Crystal, Symmetry, Case, Functional, Volume per atom [A^3/atom], expt.
Mo3Al, R-3m, -, DFT (PBEsol), 15.1, -
NiCrSe2, P-3m1, at 7.5 GPa, DFT (PBEsol), 14.6, -
ordered Hf0.5Zr0.25Ti0.25O2, I-4, "(100) biaxial strain, ε = +1.2%", DFT (PBEsol), 11.0, -
α-Sn, Fd-3m, -, DFT (LDA), 33.0, volume 34.19 Å³/atom (diffraction)
ordered Hf0.25Zr0.75O2, P-4m2, under uniaxial strain of -1% in the [110] direction, PET-MAD-S 1.6+D3(BJ) (machine-learned potential), 11.1, -
NiIn2Bi2, I4mm, -, DFT (LDA), 23.4, -
ZnCd2S3, C2, "(001) biaxial strain, ε = +1%", PET-OMat-S+D3(BJ) (machine-learned potential), 23.3, -
FeKTe2O6, P6_3mc, -, PBE+U, 16.7, -
ordered Cd0.4Zn0.6S, R3m, "(11-20) biaxial strain, ε = -2%", DFT (PBEsol), 21.0, -
Zr3GeO8, Pmm2, -, DFT (PBEsol), 11.0, Zr3GeO8 (I-42m): volume 10.91 Å³/atom (diffraction)
InBaBO3F2, P-62c, -, DFT (PBEsol), 13.1, -
Pb3PtSe3Te, P4/mmm, -, PET-MAD-S 1.6 (machine-learned potential), 27.5, -
Cu3Ni, Cmmm, "(100) biaxial strain, ε = +2.4%", EAM (force field), 12.1, -
ordered W0.375Mo0.625N, P3m1, "(0001) biaxial strain, ε = +3%", PET-OMat-S (machine-learned potential), 10.6, -
B2 WMo, Pm-3m, -, SCAN, 15.6, -
LiAsP3O10H, C2, -, MACE-MPA-0 (machine-learned potential), 17.0, -